Simulation summary

Crystal, Space group, System, Functional, Remark, Result, experiment
Cu2MnSiO4, #121, start: HSE06, DFT (HSE06), -, HSE06 starting-point band gap for G0W0 1.27 eV, -
SmTc3B2, #191, -, r2SCAN meta-GGA, 4f levels left out, calculated energy band gap 0.00 eV, -
W2Mo2Mn3, #191, -, PBEsol+DMFT at 600 K with a fixed double counting, -, relative DMFT spectral weight of the magnetic ions at the poorer gap edge (taken as 0 for no gap or a gap set by a wide band) 0.00 %, -
BaCdInBi2, R-3m, -, HSE06 with spin-orbit coupling, -, "Weyl node separation (nodes closest to E_F, HSE06) 0.00 Å⁻¹; base-10 logarithm of the electron carrier concentration per cubic centimeter at 300 K, calculated with the HSE06 hybrid functional 19.3", -
K2Ba2OTe2, #139, -, r2SCAN meta-GGA, -, mass density 4.07 g/cm^3; E_hull (compound itself excluded from the hull) 55 meV per atom; energy of cohesion 3.77 eV atom⁻¹, -
LiSc4AlS8, F-43m, -, GW (G₀W₀@r2SCAN), -, calculated energy band gap 2.84 eV, -
Sr2BiFeO6, #14, -, r2SCAN+U, -, mass density 6.72 g/cm^3, -
CoPd7S2, P1, -, r2SCAN meta-GGA, -, net spin moment 0.00 μB per atom, -
Nd3Tb3CrBiTe, #174, -, r2SCAN meta-GGA, 4f moments left out, maximum local magnetic moment 3.66 Bohr magnetons; magnetization 0.05 T; magnitude of the spin polarisation of the Fermi-level density of states 20 %; magnetic energy difference ΔE = E_other − E_FM (lowest-energy other order) 109 meV per magnetic atom, -
NiSc2O4, #91, -, r2SCAN+U, -, formation enthalpy -3.09 eV atom⁻¹, -
Cu4GeO6, C222, -, r2SCAN+U+rVV10, -, formation enthalpy -1.05 eV atom⁻¹, -
Al2Ge, #63, no spin, r2SCAN meta-GGA, -, formation enthalpy 0.01 eV atom⁻¹, -
ZnScGaZrN4, #160, -, r2SCAN meta-GGA, -, formation enthalpy -1.27 eV atom⁻¹, -
LaCoO3, #2, -, r2SCAN+U, -, formation enthalpy -2.55 eV atom⁻¹, "LaCoO3 (R-3c): formation enthalpy = -1232 kJ/mol (powder, 298.15 K, acid solution calorimetry)"
BiFeInTe4, #7, -, r2SCAN+rVV10, -, formation enthalpy -0.23 eV atom⁻¹, -
Pb2PoS, #166, -, r2SCAN with spin-orbit coupling, -, "E_inv (r2SCAN, negative for inverted bands) -0.50 eV", -
Ti3VRu4Os4Ge4, #215, -, DFT (PBEsol), -, volume 13.7 Å³ per atom, -
SrCaMoTe4, #10, -, r2SCAN meta-GGA, -, formation enthalpy -1.22 eV atom⁻¹, -
ZnMo2O6, #1, -, r2SCAN meta-GGA, -, volume 12.0 Å³ per atom, -
SnTaO3, #5, -, r2SCAN meta-GGA, -, bulk elastic modulus 72 GPa, -
MnCoGe4, #87, -, r2SCAN meta-GGA, -, bulk elastic modulus 100 GPa, -
WNi3P5, #31, -, r2SCAN+rVV10, -, formation enthalpy -0.42 eV atom⁻¹, -
Sc6Ni12Cu6Ga14Ge, #146, -, r2SCAN meta-GGA, -, bulk elastic modulus 137 GPa, -
Zn4HfN4, Pbam, no spin, r2SCAN meta-GGA, -, formation enthalpy -0.46 eV atom⁻¹, -
Cs5Ge2TeS6, C2/m, -, r2SCAN meta-GGA, -, electronic dielectric permittivity ε_el (r2SCAN meta-GGA) 3.38, -
Zn2V3O8, #186, -, HSE06 hybrid DFT, -, calculated energy band gap 2.38 eV, -
FeRu3Al2, #123, -, r2SCAN meta-GGA, -, formation enthalpy -0.48 eV atom⁻¹, -
YAu3O6, #2, -, r2SCAN meta-GGA, -, mass density 9.55 g/cm^3; energy of cohesion 4.26 eV atom⁻¹, -
HfAuIn, #216, -, r2SCAN meta-GGA, -, calculated E_g^dir 1.02 eV, -
NiFeCrS4, #74, -, r2SCAN meta-GGA, -, calculated energy band gap 0.30 eV, -
CrTiO4, #109, -, r2SCAN meta-GGA, -, volume 9.9 Å³ per atom, -
PdGaS3, #58, -, r2SCAN+rVV10, -, formation enthalpy -0.56 eV atom⁻¹, -